Simulation summary

| crystal | space group | case | method | remark | atomic volume [Å3/atom] | experiment |
|---|---|---|---|---|---|---|
| In$_5$P$_2$As$_2$Sb | C2 | - | DFT (r2SCAN) | - | 28.5 | - |
| Ca$_4$FeNi$_2$C$_5$ | C2/m | - | MACE-MPA-0 (machine-learned potential) | not the ground state | 15.8 | - |
| Na2UF6 | P321 | - | DFT (r2SCAN) | - | 12.6 | Na2UF6 (P3): volume 13.01 Å³/atom (diffraction) |
| Ti$_2$Ru | P$\bar{3}$m1 | - | DFT (r2SCAN) | - | 15.2 | - |
| Ti$_6$PtAl$_2$ | P$\bar{6}$2m | - | DFT (PBEsol) | - | 16.4 | - |
| GaAl$_3$P$_4$ | Pmm2 | +0.75% (100) biaxial strain | GAM | - | 20.8 | - |
| Mg$_2$HgO$_3$ | C2/m | - | DFT (PBEsol) | - | 11.2 | - |
| MnP-type rhodium monoarsenide | - | -1.6% [001] uniaxial strain | DFT (r2SCAN) | - | 15.5 | unstrained RhAs (Pnma): volume 15.09 Å³/atom (diffraction) |
| SrAg$_2$SnS$_3$Se | P2$_1$ | - | DFT (r2SCAN) | - | 24.8 | - |
| LiCuBi$_2$O$_2$S$_2$ | P$\bar{4}$m2 | - | rev-vdW-DF2 | - | 16.2 | - |
| PtS2 | P63mc | - | r²SCAN+rVV10 | - | 19.3 | PtS2 (P-3m1): volume 18.26 Å³/atom (diffraction) |
| CdBi2S4 | R-3m | - | r²SCAN+D3(BJ) | - | 24.3 | - |
| Ga$_4$NAs$_2$P | R3m | at a pressure of 7.5 GPa | DFT (r2SCAN) | - | 17.9 | - |
| SrO$_2$ (strontium peroxide) | I4/mmm | at a pressure of 12 GPa | DFT (PBEsol) | - | 12.3 | SrO2 (I4/mmm) at ambient pressure: volume 13.76 Å³/atom (diffraction) |
| Ga$_8$N$_2$AsP$_3$Sb$_2$ | C2 | - | SevenNet-0 (machine-learned potential) | - | 20.7 | - |
| Ta$_{11}$Cr | Cmmm | - | DFT (r2SCAN) | - | 17.6 | - |
| AgRu | Pm$\bar{3}$m | - | DFT (PBEsol) | - | 14.9 | - |
| Ge$_3$S$_2$Te$_4$ | P3m1 | - | r²SCAN+D3(BJ) | - | 25.2 | - |
| Ca2Au5Al2 | P4/mmm | - | SevenNet-l3i5 (machine-learned potential) | - | 21.2 | - |
| VNi$_6$Ge$_6$ | P6/mmm | - | DFT (r2SCAN) | - | 12.9 | - |
| Pb$_2$MgSTeSe | Cm | - | optPBE-vdW | - | 28.4 | - |
| InGa$_2$Al$_3$P$_6$ | P3m1 | - | hybrid DFT (HSE06) | - | 21.2 | - |
| CdHfF6 | R-3 | at 6 GPa | DFT (PBEsol) | - | 13.2 | - |
| Ba5As2OTe | P4/mmm | - | DFT (r2SCAN) | - | 36.3 | - |